Al₂PAs(11-20) (R3m, rhombohedral) (film 7.9 angstroms in thickness) was studied in DFT (LDA), where its electron affinity χ equals 4.40 eV.
strontium cerium oxide(11-20) (P3m1, trigonal) (film 9.6 angstroms in thickness) was studied in hybrid DFT (HSE06), where its electron affinity χ equals 1.48 eV.
delafossite copper indium oxide(11-20) (R-3m, rhombohedral) (film 6.7 angstroms in thickness) was studied in vdW-DF-cx, where its electron affinity χ equals 4.49 eV.
Measurements on SnO2 (P42/mnm) find an electron affinity of 4.9 eV. An atomically thin sheet of stannic oxide (P-3m1, trigonal) (2-layer stack) was studied in r²SCAN+D3(BJ), where its electron affinity χ equals 5.92 eV.
Within RPBE, scheelite-type zirconium orthosilicate(001) (film 8.0 angstroms in thickness) is found to have an electron affinity χ of 3.43 eV.
Pb₃C₂Ge(11-20) (P3m1, trigonal) (film 6.0 angstroms in thickness) was studied in DFT (PBE), where its electron affinity χ equals 3.51 eV.
Within DFT (PBE), lanthanum oxytelluride(101) (I4/mmm, tetragonal) (film 11.8 angstroms in thickness) is found to have an electron affinity χ of 1.15 eV.
As measured, SnSe (orthorhombic (GeS-type, Pnma)) has an electron affinity of 4.03 eV ((100) face, photoemission plus optical absorption). Within rev-vdW-DF2, an atomically thin sheet of orthorhombic tin(II) selenide (Pnma, orthorhombic) (4-layer stack) is found to have an electron affinity χ of 3.87 eV.